Task: estimate the r²SCAN result for alpha-MgO4S.
Answer: volume per atom 11.0 Å3/atom
In experiments on it, the volume is 11.03 Å³/atom (300 K, diffraction).